We ran PBE on CuPN2 (P4_2/mmc, #131) and found that its average volume per atom is 10.8 Å3/atom.

We ran r2SCAN on PtAl2MoO6 (Cmmm) and found that its average volume per atom is 9.6 Å3/atom.

We ran r2SCAN on CsCl-type TiBe (spin-restricted) and found that its theoretical density is 3.76 g/cm^3, its E_coh is 4.40 eV/atom and its electronic density of states at the Fermi level N(EF) is 0.24 per eV per atom.

We ran r2SCAN on Sr2Nb2O7 (Cmc21) and found that its net magnetic moment μ is 0.00 Bohr magnetons per atom.

When KMoF4 (P4/mmm, #123) is calculated with r2SCAN+U, the maximum local moment m_max is 1.71 μ_B, the magnetization is 0.00 T and the energy advantage of parallel spin alignment over the best alternative arrangement is -63 meV per magnetic atom.

When LaCrSe3 (Pnma, #62) is calculated with PBE, the calculated min. direct gap is 0.15 eV.

When ZrCrSi (P4/nmm, #129) (spin-restricted) is calculated with PBE, the E_f is -0.58 eV/atom.

When Cr3F8 (P-1, #2) is calculated with r2SCAN+U (remark: the magnetic order is undecided), the maximum local moment m_max is 3.05 μ_B, the magnetization is 0.00 T and the energy advantage of parallel spin alignment over the best alternative arrangement is -6.3 meV per magnetic atom.

When K3BiO4 (P-1) is calculated with r2SCAN, the average volume per atom is 18.9 Å3/atom. Measurements on it find a volume of 18.71 Å³/atom (diffraction).

When CaMnN2 (R-3m) is calculated with PBE, the average volume per atom is 10.9 Å3/atom.

We ran LDA on orthorhombic LuFeO3 (Pnma, #62) (compare: mixture) and found that its calculated LDA band gap is 0.00 eV. Experimentally, it has a band gap of 2.06 eV (orthorhombic perovskite, powder, UV-vis absorbance).

We ran diffusion Monte Carlo on cohesion (with LDA's fixed nodes) on β-Mg3As2 (P-3m1) and found that its atomisation energy per atom calculated with diffusion QMC is 2.81 eV/atom.

When CaPdPb (Pnma, #62) is calculated with r2SCAN, the average volume per atom is 23.8 Å3/atom. When CaPdPb (P-62m) is measured, the volume is 23.00 Å³/atom (diffraction).

When BaLaTe4 (P4/nbm, #125) is calculated with PBE, the theoretical density is 6.00 g/cm^3, the signed distance to the hull of all other phases (positive above) is 122 meV/atom, the E_coh is 3.83 eV/atom and the electronic density of states at the Fermi level N(EF) is 0.89 per eV per atom.

When C2N2SBr2 (P2_1/m, #11) is calculated with r2SCAN+D4, the E_f is 0.26 eV/atom.

We ran an optimally tuned hybrid (PBE-based, with a spin-orbit correction) on KCdP (P-6m2, #187) and found that its calculated lowest direct band gap minus fundamental band gap from the optimally tuned hybrid is 0.12 eV.